DFT results

DFT-PBEsol gives YAG (Y3Al5O12) in Ia-3d a formation energy of -3.35 eV atom⁻¹. Experiment gives it a formation enthalpy of -7177 kJ/mol (298 K, calorimetry).

RPBE predicts that antifluorite sodium sulfide has a formation energy of -1.05 eV atom⁻¹. As measured, it has a formation enthalpy of -364.8 kJ/mol (298 K).

HSEsol predicts that C15 V2Ta in Fd-3m has a formation energy of -0.16 eV atom⁻¹.

HSEsol gives ThBa3Se7 in Imm2 a formation energy of -1.88 eV atom⁻¹.

DFT-PBEsol gives wurtzite cadmium sulfide in P6_3mc a formation energy of -0.63 eV atom⁻¹. When it is measured, the formation enthalpy is -161.9 kJ/mol (greenockite, 298.15 K).

OFR2 gives B20 iron germanide a formation energy of -0.03 eV atom⁻¹.

vdW-DF2 predicts that C15 ZrCo2 in Fd-3m has a formation energy of -0.32 eV atom⁻¹. When it is measured, the formation enthalpy is -107 kJ/mol (298 K, direct synthesis calorimetry).

LAK predicts that CsCl-type ammonium chloride in P-43m has a formation energy of -0.71 eV atom⁻¹. When NH4Cl (salammoniac, Pm-3m) is measured, the formation enthalpy is -314.6 kJ/mol (298 K).

BLYP gives orthorhombic gadolinium orthoferrite a formation energy of -2.49 eV atom⁻¹. Experimentally, it has a formation enthalpy of -1360 kJ/mol (298.15 K, solid-state electrochemical cells and DSC).

hybrid DFT (HSE06) predicts that gahnite (zinc aluminate) has a formation energy of -2.75 eV atom⁻¹. In the lab, it shows a formation enthalpy of -493.6 kcal/mol (gahnite, 298 K).

rVV10 gives PbAlO(BO3) in Pnma a formation energy of -2.48 eV atom⁻¹.

vdW-DF3-opt2 gives half-Heusler BiPtLu a formation energy of -0.96 eV atom⁻¹.

r2SCAN+D3 gives Ba2TiO4 in P21/c a formation energy of -3.32 eV atom⁻¹. As measured, Ba2TiO4 (P21/c) has a formation enthalpy of -2243 kJ/mol.

vdW-DF3-opt2 gives Nb3Ir in Pm-3n a formation energy of -0.42 eV atom⁻¹.

OFR2 gives sulvanite Cu3NbSe4 in P-43m a formation energy of -0.54 eV atom⁻¹.

HSE06+D3 predicts that β-germanium telluride has a formation energy of -0.07 eV atom⁻¹. When GeTe (R3m) is measured, the formation enthalpy is -33.5 kJ/mol.